DFT results

crystal	space group	system	functional	remark	result	experiment
B1 NbC	-	under uniaxial strain of +1.5% in the [111] direction	LDA	-	computed band gap 0.0 eV	unstrained NbC (Fm-3m): band gap 0 eV (a metal, no gap)
BaRhCu2	R3m	-	HSE12s+SOC	-	computed band gap 0.0 eV	-
Ba3GeS3O2	Cmm2	-	PBEsol+D3	doubtful	mean electron effective mass 0.65 electron masses	-
MgZn3S2Se2	R3m	-0.5% uniaxial strain along [0001]	HSE06	-	computed band gap 2.7 eV	-
Co2Fe3	C2/m	biaxial ε∥ = -1.2%, (001) plane	PET-OMat-S (machine-learned potential)	-	lowest optical phonon at the zone centre (negative if imaginary) 152.9 cm⁻¹	-
Pt2CuAl	P4/mmm	-	MS-PBEl	-	computed band gap 0.0 eV	-
cubic spinel CdIn2O4	-	biaxial ε∥ = -1%, (110) plane	PET-OMat-S (machine-learned potential)	-	volume 14 Å³ per atom	unstrained CdIn2O4 (Fd-3m): volume 13.75 Å³/atom (diffraction)
CaMgAl	P4/nmm	at 2 GPa	HSE06	doubtful	density of states within about 0.2 eV of the Fermi level 0.399 states/eV per atom	-
Fr2Ag3Au3S4	P-1	-	BEEF-vdW	-	hole mass (harmonic mean over directions) 0.708 m_e	-
BeCd4Te5	I-4	at a pressure of 2 GPa	r2SCAN	-	lattice constant a 9.900 Å; lattice constant c 6.307 Å; density 5.892 g/cm³; mean distance to the nearest neighbour 2.613 Å; mean distance from the Te site to its first shell of neighbours 2.613 Å	-
BaEu3Zn2	P4mm	-	r2SCAN	-	density of states within about 0.2 eV of the Fermi level 1.094 states/eV per atom; spin polarisation near the Fermi level 12.77 %; shear modulus (Hill average) 13.93 GPa; Young's modulus (Hill average) 33.48 GPa; elastic constant C11 39.86 GPa; elastic constant C12 12.40 GPa	-
TiMoAl	P63/mmc	-	PBEsol	-	density of states within about 0.2 eV of the Fermi level 0.565 states/eV per atom; shear modulus (Hill average) 64.44 GPa; Young's modulus (Hill average) 171.8 GPa; elastic constant C11 279.6 GPa; elastic constant C12 159.8 GPa; elastic constant C13 66.32 GPa	-
VRh2Pt	P4/mmm	-	PET-OMAD-S (machine-learned potential)	without LO-TO splitting	highest zone-center phonon frequency 229 cm⁻¹	-
ordered In0.6Ga0.2Al0.2N	Cm	-	HSE06	-	computed band gap 1.5 eV	-
Mg4IrPtSi2	P-6m2	-	rev-vdW-DF2	-	density of states within about 0.2 eV of the Fermi level 0.165 states/eV per atom	-
BaAuGe3	I4mm	-	HSE06	-	density of states within about 0.2 eV of the Fermi level 0.196 states/eV per atom	-
Fr2Li3I2Br3	C2/m	-	HSE06	-	computed band gap 5.0 eV	-
Li2Cd2PBi	R3m	-	SevenNet-l3i5 (machine-learned potential)	-	volume 23 Å³ per atom	-
ordered Ga1.5Al0.5NSb	Cmm2	lattice fixed to that of Ga3AlN2As2	PBEsol	-	lowest optical phonon at the zone centre (negative if imaginary) -34.19 cm⁻¹	-
ordered CoGa0.25Al0.75	Pmmm	-	HSE06	-	computed band gap 0.0 eV	-
HfNb2Mo	P4/mmm	strained +1.5% in shear between [001] and [100]	r2SCAN	without LO-TO splitting	highest zone-center phonon frequency 222 cm⁻¹	-
InAuI2	C2/m	under uniaxial strain of +0.5% in the [100] direction	r2SCAN	-	volume 40 Å³ per atom	-
ordered Sc2Se1.5S0.5Te	C2	-	r2SCAN	-	lattice constant a 6.619 Å; lattice constant b 12.65 Å; lattice constant c 6.619 Å; density 4.400 g/cm³; mean distance to the nearest neighbour 2.678 Å; β of the conventional cell 106.5 °	-
InGa2N3	P3m1	-	SCAN0	-	volume 12 Å³ per atom	-